Calculated properties

Crystal; Space group; Case; Method; Remark; Result; experiment
SnSe2 (tin(IV) selenide); -; 2D form, -1.2% uniaxial strain in its plane, at right angles to a shortest lattice vector; PBE; -; ionisation energy 5.99 eV; -
PbGeSi4N8; R3m; -; TPSS; -; directionally averaged hole effective mass (harmonic mean) 0.957 m_0; -
Sc2InN3; P-3m1; -; LDA; -; average electron effective mass 0.50 m_0; -
TaNbC2; P-6m2; -; PBEsol+SOC; -; "density of states N(E) averaged over approximately EF ± 0.2 eV 0.802 states/eV per atom; average electron speed at the Fermi level 3.477 10⁵ m/s"; -
MgPbSe2; R-3m; -; PET-OMAD-S (machine-learned potential); -; V/N 24.3 A^3/atom; -
HfPdNi2Ge2; P4mm; +3.6% shear strain between [100] and [001]; SevenNet-l3i5 (machine-learned potential); -; "strain energy Es -0.675 meV/atom; shear stress σs -0.335 GPa"; -
BiSeBr (bismuth selenobromide); Pnma; +0.8% uniaxial strain along [100]; HSE06@PBE; -; calculated direct band gap 2.305 eV; BiSeBr (Pnma): smallest direct gap = 1.54 eV (film, room-temperature photoluminescence peak)
Ti4WN5; Immm; -; rSCAN; -; density of states N(E) averaged over approximately EF ± 0.2 eV 0.428 states/eV per atom; -
cubic indium(III) arsenide; F-43m; -1% biaxial strain in the (001) plane; revPBE+D3(BJ); -; calculated bandgap 0.00 eV; unstrained InAs (F-43m): band gap = 0.35 eV (bulk)
Na3Li3Bi2; P3m1; -; PET-MAD-S 1.6 (machine-learned potential); -; K0 19 GPa; -
SnSiO4; P2_1; +0.8% biaxial strain in the (100) plane; MACE-MPA-0 (machine-learned potential); -; V/N 18.6 A^3/atom; -
HgZnSSe; P3m1; -; Stillinger-Weber (force field); without LO-TO splitting; maximum zone-center phonon frequency (no LO-TO splitting) 423 1/cm; -
Ag2CuHgAs2S6; P1; -; PET-OMat-S (machine-learned potential); without LO-TO splitting; maximum zone-center phonon frequency (no LO-TO splitting) 340 1/cm; -
MnCu3Ni2O6; P-3m1; -; PBE+U; -; E_form -1.16 eV/atom; -
B20 nickel monosilicide; -; +1.2% uniaxial strain along [001]; PET-OMat-S (machine-learned potential); -; "strain energy Es 0.374 meV/atom; uniaxial stress σ (positive in tension) 0.879 GPa"; -
GaBP2; R3m; -; WC; -; average electron effective mass 0.32 m_0; -